Calculated properties

At the PBEsol level, CeSnO4 [#123] (biaxially strained by -1.5% in the (001) plane) (remark: without LO-TO splitting) shows a highest optical phonon frequency at Γ of 608 cm-1.
According to r²SCAN+SOC, TiNb2GaC3 [R3m] has an electronic DOS in a window of about ±0.2 eV centered on the Fermi energy of 0.643 states/eV per atom.
According to AM05, Hg4Se3S [P-43m] (remark: doubtful: it includes the strain energy of another functional's geometry) has a ΔE_mix vs. F-43m HgSe and F-43m HgS of 3.717 meV per atom.
At the LDA+U level, GdCuO2 [#194] ((0001) biaxial strain, ε_∥ = -3%, ε_⊥ = 0) shows a highest spin moment of any atom of 6.850 μ_B.
According to r2SCAN, NaSnCl3 [#36] (remark: doubtful: it includes the strain energy of another functional's geometry) has a formation energy from the elements of -1.45 eV atom⁻¹.
According to RS-DDH, Ba4CaTe5 [#139] has a calculated band gap of 2.55 eV.
At the r2SCAN level, α-PbO2-type SnO2 [#60] (+3.6% [010]/[100] shear strain) shows an average distance from each atom to its closest neighbor of 2.030 Å, a minimum first-shell coordination distance d_min of Sn of 2.022 Å and a maximum distance from Sn to its first-shell neighbors of 2.139 Å.
According to r2SCAN, Pt2Te [#194] (+3% strain applied along the [1-100] axis) (remark: without LO-TO splitting) has a highest optical phonon frequency at Γ of 162 cm-1.
At the LDA level, AuTeH [#2] (remark: doubtful: it includes the strain energy of another functional's geometry) shows a formation energy from the elements of 0.02 eV atom⁻¹.
According to r²SCAN+D3(BJ), CuAgGa2Br8 [#5] (external pressure of 6 GPa) (remark: without LO-TO splitting) has a highest optical phonon frequency at Γ of 295 cm-1.
At the OFR2 level, monoclinic wolframite-type CuWO4 (remark: not the ground state) shows a magnetic moment per atom of 0.17 μB per atom.
At the PBEsol+U level, BaMgOPo [#186] shows an electron effective mass of 0.17 m₀.
According to r²SCAN+D3(BJ), HgTe [Pnma] has a volume of 33.3 Å³ per atom. In experiments on HgTe (F-43m), the volume is 33.50 Å³/atom (diffraction).
According to HSE06, beta-MgAgSb (biaxially strained by +2.25% in the (100) plane) has a volume of 22.9 Å³ per atom. Measurements on unstrained MgAgSb (I-4c2) find a volume of 22.27 Å³/atom (diffraction).
At the r²SCAN+D4 level, wurtz-kesterite Cu2ZnSiS4 (biaxially strained by +1.5% in the (001) plane) shows a volume of 18.0 Å³ per atom. As measured, unstrained Cu2ZnSiS4 (Pmn21) has a volume of 18.26 Å³/atom (296 K, diffraction).
At the AM05 level, RbF2 [#139] (+3% strain applied along the [100] axis) (remark: without LO-TO splitting) shows a highest optical phonon frequency at Γ of 420 cm-1.
According to PBEsol, BaSrZnGa [R3m] has a formation energy from the elements of -0.28 eV atom⁻¹.
According to r2SCAN, Pb3Ge11 [#160] has a formation energy from the elements of 0.16 eV atom⁻¹.
According to r2SCAN, SnCuGe [#216] has a density ρ of 7.222 g cm⁻³, an average distance from each atom to its closest neighbor of 2.670 Å, a lattice parameter along the a axis of 6.166 Å and an avg. NN distance at the Cu site (8 neighbors) of 2.670 Å.
According to PBEsol, Ca2Al2S5 [Ima2] (remark: without LO-TO splitting) has a highest optical phonon frequency at Γ of 452 cm-1.
According to r2SCAN, HfCo4Pt [#216] has a lattice parameter along the a axis of 6.770 Å, a density ρ of 13.04 g cm⁻³ and an average distance from each atom to its closest neighbor of 2.528 Å.
According to PET-MAD-S 1.6 (machine-learned potential), Nb7V [#139] has a minimum optical phonon frequency ω_min at the Γ point (imaginary modes negative) of 96.13 cm-1.
At the MGGAC level, KY2NbO6 [#12] (lattice fixed to that of KLa2NbO6) shows a calculated band gap of 4.37 eV.
According to HSE06, AuCu5Ga2 [#139] has an electronic DOS in a window of about ±0.2 eV centered on the Fermi energy of 0.238 states/eV per atom.
According to HSE06, hexagonal perovskite Ba5Ta4O15 has a calculated lowest direct band-gap energy E_dir of 4.554 eV.
According to LC-ωPBE+SOC, Mg3SnS2Te2 [#156] (external pressure of 6 GPa) has a calculated band gap of 4.79 eV.
At the r2SCAN level, EuAgSeF [#129] (uniaxial [110] strain of +3%, laterally clamped) shows a magnetic moment per atom of 1.75 μB per atom.
According to LAK, TaOsRh2 [#12] has an electronic DOS in a window of about ±0.4 eV centered on the Fermi energy of 0.629 states/eV per atom.
At the LDA level, TlInSeBr6 [#82] shows a bulk modulus of 27 GPa.
According to PET-MAD-S 1.6 (machine-learned potential), HfTiPd2Cu2Al2 [P-4m2] has a minimum optical phonon frequency ω_min at the Γ point (imaginary modes negative) of 38.04 cm-1.
According to rev-vdW-DF2, SnSi7 [#121] (biaxially strained by -3% in the (001) plane) has an E_strain of 19.19 meV per atom and an average in-plane stress (tensile positive) of -4.814 GPa.
At the r²SCAN+SOC level, NbRuMo4 [#156] shows a volume of 15.7 Å³ per atom.